Simulation summary

| formula | space group | system | theory | volume [Å³ per atom] | lab value |
|---|---|---|---|---|---|
| monoclinic LaYLu₂O₆ | Pm | under uniaxial strain of +1% in the [100] direction | PBE | 14.2 | - |
| hexagonal Ni₂Ge | P6₃/mmc | - | WC | 11.5 | - |
| monoclinic Be₂Zn₂STe₃ | Cm | (001) plane strained biaxially by +3% | PBEsol | 23.4 | - |
| cubic Pt | Fm3̄m | - | PBE | 15.6 | volume 15.08 Å³/atom (diffraction) |
| monoclinic Li₇NbAs₄ | C2/c | - | PBEsol | 18.4 | - |
| orthorhombic NaTaO₃ | Pnma | under uniaxial strain of +2% in the [001] direction | PBE | 12.3 | unstrained NaTaO3 (Pnma): volume 12.54 Å³/atom (diffraction) |
| rhombohedral Ni₃Cu₃Sn₂ | R3̄m | - | PET-OMat-S (machine-learned potential) | 13.6 | - |
| chlorargyrite (AgCl) | - | under uniaxial strain of -1.6% in the [001] direction | MACE-MPA-0 (machine-learned potential) | 22.3 | unstrained AgCl (Fm-3m): volume 21.33 Å³/atom (diffraction) |
| tetragonal ordered ZnS₀.₈Se₀.₂ | I4̄m2 | (001) plane strained biaxially by +2.4% | PET-OMat-S (machine-learned potential) | 21.3 | - |
| tetragonal BaSnHf₂O₆ | P4/mmm | - | PBE | 14.6 | - |
| cubic Y₂ScAlO₆ | Fm3̄m | under 20 GPa | PBE | 10.5 | - |
| monoclinic ordered Sn₀.₂₅Si₀.₂₅Ge₀.₅ | Cm | - | r²SCAN | 24.7 | - |
| tetragonal Nb₄CN₂ | I4/mmm | - | SevenNet-0 (machine-learned potential) | 12.5 | - |
| rhombohedral Zn₂SnGeO₆ | R3 | - | rigid-ion Morse (force field) | 10.4 | - |
| bct Sn | I4/mmm | initial space group: Immm | MACE-MPA-0 (machine-learned potential) | 27.4 | volume 29.51 Å³/atom (diffraction) |
| cubic AgCu₂Sn | F4̄3m | - | LDA | 15.0 | - |